Y3FeIn5 (P-62m) | DFT-PBEsol (remark: not the ground state) | total magnetic moment per atom 0.16 μB/atom
cubic NiSeTe (P213, no. 198), at 5 GPa | DFT (r2SCAN) | average volume per atom 18.5 Å^3/atom
orthorhombic Sc8Te3Se (Amm2, no. 38) | HISS | calculated band-gap energy 0.00 eV
hexagonal WTiCrC3 (P-6m2, no. 187), P-6m2 order with 0% unlike pairs | RPA@PBEsol (remark: doubtful: it includes the strain energy of another functional's geometry) | E_f -0.09 eV/atom
tetragonal Hf3Ti3Ru4Ir2 (P4/mmm, no. 123) | HSEsol | calculated band-gap energy 0.00 eV
SiSb3 (R-3m) | SCAN+rVV10 | calculated band-gap energy 0.00 eV
trigonal Sn2CdBr6 (P-31m, no. 162) | revTPSS (remark: doubtful: it includes the strain energy of another functional's geometry) | E_f -0.88 eV/atom
tetragonal Nb2VMo (P4/mmm, no. 123) | vdW-DF3-opt1 | calculated band-gap energy 0.00 eV
rhombohedral P2S2Se (R-3m, no. 166) | HSE06+D3(BJ) | calculated smallest valence-to-conduction band gap at the same k-point 0.791 eV | direction-averaged hole mass m_h (harmonic mean) 0.346 m_0
Bi2O3 (R3m) | DFT (LDA) | average volume per atom 18.6 Å^3/atom; vs expt.: Bi2O3 (P-421c): volume 16.91 Å³/atom (diffraction)
hexagonal Ti6SnBi2 (P-62m, no. 189) | PET-OMat-S (machine-learned potential) | average volume per atom 20.0 Å^3/atom
rhombohedral InGaAl5P7 (R3m, no. 160), +2% biaxial strain in the (0001) plane, other dimensions held | hybrid DFT (HSE06) | calculated band-gap energy 1.98 eV